Calculated properties

Ga2GeO5 [Pnnm] | r2SCAN+U | V/N 12.3 Å³ per atom
OV [Cmcm] | HSE06 hybrid DFT | formation energy -2.47 eV atom⁻¹; vs measured: OV (Fm-3m): formation enthalpy = -432 kJ/mol (298 K)
CoMoS6Ti [P2/m] | r2SCAN+rVV10 | density 3.99 g/cm³ | signed distance to the hull of all other phases (positive above) 181 meV atom⁻¹ | E_coh 4.64 eV atom⁻¹ | density of states at the Fermi energy 0.21 per eV per atom
CaGeMnO5 [C2/c] | HSE06 hybrid DFT | calculated E_g 3.10 eV
La3Th4Ga3 [P21/m] | r2SCAN meta-GGA (remark: the magnetic order is undecided) | abs((N_↑ − N_↓)/(N_↑ + N_↓)) at E_F 12 % | energy by which FM order is favored over the best competing order 0.0 meV per magnetic atom
ordered MnTe0.5Se0.5 [P-6m2] | r2SCAN meta-GGA | calculated E_g 0.84 eV; vs measured: MnTe0.5Se0.5 (alloy, P63mc): band gap = 2.7 eV (film, UV-visible optical transmission)
Mg3S5Sr2 [Cmc21] | r2SCAN meta-GGA | V/N 24.4 Å³ per atom
CoPd5SiB [Pmc21] | r2SCAN meta-GGA | bulk elastic modulus 181 GPa
CrNiSi [Cmcm] | r2SCAN meta-GGA | density 6.44 g/cm³ | E_coh 4.69 eV atom⁻¹ | density of states at the Fermi energy 0.178 per eV per atom
BaCrHfO6 [P-1], no spin | r2SCAN meta-GGA | formation energy -2.92 eV atom⁻¹
GaS5SnTa [P-3] | r2SCAN+rVV10 | V/N 21.6 Å³ per atom
BCN [R-3m] | r2SCAN meta-GGA | magnetic moment per atom 0.00 μB per atom
Co2CuSe2(100) surface [P-4m2] | r2SCAN meta-GGA | surface energy 0.21 J/m^2
BaCuFeO5Y [P4mm] | HSE06 hybrid DFT | calculated E_g^dir 3.27 eV
CoNb4SiTe4 [Ibam] | r2SCAN+rVV10 | rigidity modulus 27 GPa | E-modulus 67 GPa
As3Co2Cu3Ni [P63/mmc] | r2SCAN+rVV10 (remark: the magnetic order is undecided) | maximum atomic magnetic moment μ_max 0.70 Bohr magnetons | magnetization 0.00 T | abs((N_↑ − N_↓)/(N_↑ + N_↓)) at E_F 0.00 % | energy by which FM order is favored over the best competing order -1 meV per magnetic atom
Co8Cu2In5Ti5 [I4/m] | r2SCAN meta-GGA | formation energy -0.24 eV atom⁻¹
AsN3Zn2 [Imm2] | r2SCAN meta-GGA | formation energy -0.06 eV atom⁻¹
InNbO4 [Pnc2] | r2SCAN meta-GGA | density 6.19 g/cm³ | E_coh 5.85 eV atom⁻¹
Al3F17Sn2 [C2] | r2SCAN meta-GGA | magnetic moment per atom 0.00 μB per atom
K5Ag6TbCu2F32 [P2] | HSE06 hybrid DFT | formation energy -1.85 eV atom⁻¹
Al2Be3C3(01-12) surface [P3m1] | r2SCAN meta-GGA | surface energy 2.01 J/m^2
Mo2MnRu3Zn2 [Pn-3m] | r2SCAN meta-GGA | density 10.08 g/cm³ | signed distance to the hull of all other phases (positive above) 45 meV atom⁻¹ | E_coh 4.61 eV atom⁻¹ | density of states at the Fermi energy 0.35 per eV per atom
Zn3AlCrN4 [P21/c] | r2SCAN meta-GGA | formation energy -0.50 eV atom⁻¹